Calculated properties

When a (100) film of RuRh3 (about 8 Å thick, with Co for the outermost Ru) is calculated with HSE06, the magnetic moment is 0.92 μB/atom. We ran HSE06 on a (110) slab of FePt$_4$Zn in P4/mmm (t$_{film}$ = 5.8 Å) and found that its magnetic moment is 0.74 μB/atom. When a (100) slab of Fe$_8$Co$_2$Si in C2/m (t$_{film}$ = 13.7 Å) is calculated with r²SCAN, the magnetic moment is 2.28 μB/atom. When EuAl2Ge2 in P-3m1 is calculated with HSE12, the magnetic moment is 1.40 μB/atom. Experimentally, it has a saturation moment per atom of 1.4 μB (trigonal CaAl2Si2-type, single crystal, 2 K, isothermal magnetization).